vdW-DF3-opt2 gives Ir4Ni in I4/m a computed band gap Eg of 0.00 eV. SCAN+rVV10 predicts that Au3Mg2Cu2 in I4mm has a computed band gap Eg of 0.00 eV. HSEsol gives Ni4Au3In2 in C2/m a computed band gap Eg of 0.00 eV. HSE predicts that the (10-10) surface of RhGe4 in P3121 (14.3 Å film) has a computed band gap Eg of 0.00 eV. Measurements on bulk RhGe4 (hexagonal, P3121) find a band gap of 0 eV (a metal, no gap). HSE predicts that a (11-20) slab of Hf3NbC2Si2 in P3m1 (film thickness 6.4 Å) has a computed band gap Eg of 0.00 eV. r²SCAN gives WNi3 in P63/mmc a computed band gap Eg of 0.00 eV. HSE gives a (010) slab of ScNb2O6 in P21/c (film thickness 4.8 Å) (remark: doubtful: the k-points may have missed a band edge, or a crossing of bands) a computed band gap Eg of 0.41 eV. r²SCAN predicts that a (010) slab of MnCoAlB2 in Amm2 (film thickness 8.7 Å) has a computed band gap Eg of 0.00 eV. HSE gives a (001) film of LuSn2 (thickness ≈ 8 Å, Sc substituted for the outermost Lu) a computed band gap Eg of 0.00 eV. HSE predicts that wurtzite-derived Zn2SbN3 in Cmc21 has a computed band gap Eg of 1.58 eV. As measured, Zn2SbN3 (alloy, P63mc) has a band gap of 1.55 eV (film, 4.25 K, near-band-edge photoluminescence). r2SCAN+rVV10 gives a (110) slab of Co3PtNi2 in C2/m (film thickness 9.7 Å) a computed band gap Eg of 0.00 eV. GGA-PBEsol gives ZrNi8 in I4/mmm a computed band gap Eg of 0.00 eV. GGA-PBEsol gives GaTaO4 in Pbcn a computed band gap Eg of 2.98 eV. In the lab, GaTaO4 (P2/c) shows a band gap of 4.61 eV (powder, diffuse reflectance). r²SCAN gives the (100) surface of Ba2SnBi2 in P4/mbm (8.4 Å film) a computed band gap Eg of 0.00 eV. LDA gives a (100) film of NiAl2 (film thickness ca. 8 Å, Miller indices {100} in the underlying tetragonal lattice, In substitution at the outermost Al positions) a computed band gap Eg of 0.00 eV. HSE gives a (010) slab of MnAl2 in Fddd (film thickness 7.9 Å) a computed band gap Eg of 0.00 eV.